* ordered In₀.₅Ga₀.₅Te (P3m1): rVV10 volume 34 Å3/atom
* Ba₂Tl₂O₅ (Ima2): r2SCAN meta-GGA volume 18 Å3/atom [observed: Ba2Tl2O5 (Pnma): volume 18.17 Å³/atom (diffraction)]
* SrPb₃S₄ (R3̄m): mBEEF volume 27 Å3/atom
* cuprite Cu₂O, +0.75% uniaxial strain along [111]: GGA-PBEsol volume 13 Å3/atom [observed: unstrained Cu2O (Pn-3m): volume 12.97 Å³/atom (diffraction)]
* FeCo₂Ga (Fm3̄m), +1.6% biaxial strain in the (001) plane: HSE03 volume 12 Å3/atom [observed: unstrained FeCo2Ga (Fm-3m): volume 11.80 Å³/atom (diffraction)]
* H3S2 (P1), at 1.5 GPa: PBEsol+D3(BJ) volume 11 Å3/atom
* MgAgAs-type TiPtGe: r2SCAN+D3(BJ)-ATM volume 17 Å3/atom
* TaPt₃ (Fmmm): r2SCAN meta-GGA volume 16 Å3/atom [observed: TaPt3 (Pmmn): volume 15.39 Å³/atom (diffraction)]
* RbSrCO₃F (P6̄m2), -1% biaxial strain in the (10-10) plane: DFT-LDA volume 15 Å3/atom [observed: unstrained RbSrCO3F (P-6m2): volume 16.65 Å³/atom (293 K, diffraction)]
* MgCd4Te5 (I-4m2): GGA-PBEsol volume 34 Å3/atom
* VRh₂ (Cmcm): GGA-PBEsol volume 13 Å3/atom
* α-Sn (Fd-3m), +2% biaxial strain in the (111) plane: mBEEF volume 36 Å3/atom [observed: unstrained Sn (Fd-3m): volume 34.19 Å³/atom (diffraction)]
* Ba₂ZrTiSe₆ (Fm3̄m): BLYP volume 29 Å3/atom
* wurtzite MgTe (P6₃mc), -2% uniaxial strain along [11-20]: HSE06 hybrid DFT volume 33 Å3/atom [observed: unstrained MgTe (P63mc): volume 32.42 Å³/atom (diffraction)]
* BaIr2Pd (R3m): GGA-PBEsol volume 23 Å3/atom
* CaMgSi₃ (Pmn2₁): r2SCAN meta-GGA volume 23 Å3/atom